Computed values

| Compound | Symmetry | System | experimental value | Theory | Formation enthalpy [eV per atom] |
|---|---|---|---|---|---|
| RuCrSrBaO6 | P63mc | - | - | r2SCAN | -2.34 |
| PtIr2RuW | C2/m | - | - | r2SCAN | -0.28 |
| Ti18BaN18 | P4/mmm | - | - | r2SCAN | -1.82 |
| VSe5 | C2221 | - | - | r2SCAN+rVV10 | -0.34 |
| BeCN2 | Pc | - | - | r2SCAN | -0.59 |
| TiCuO2 | Pmma | - | - | r2SCAN+U | -2.37 |
| CrMo4TiZr2N3 | P4/mmm | - | - | PBEsol | -0.97 |
| Mn3B | P42/n | - | - | r2SCAN | -0.17 |
| NbMoSn2 | P2/c | - | - | r2SCAN | -0.02 |
| CoAl2Si | P212121 | - | - | r2SCAN | -0.28 |
| Zn2OSe | P21 | no spin | - | r2SCAN+rVV10 | -1.15 |
| Cu2Ge2Te3 | R-3m | - | - | r2SCAN+rVV10 | 0.02 |
| Mg3ScAlN4 | P63mc | - | - | r2SCAN | -1.04 |
| germanium disulphide | C2/c | - | GeS2 (P21/c): formation enthalpy -125 kJ/mol (at 298 K, by fluorine bomb calorimetry) | r2SCAN+rVV10 | -0.20 |
| Ti2CoY2N5 | P-1 | - | - | r2SCAN | -1.56 |
| ZrRu2O7 | P21/c | - | - | r2SCAN+rVV10 | -1.81 |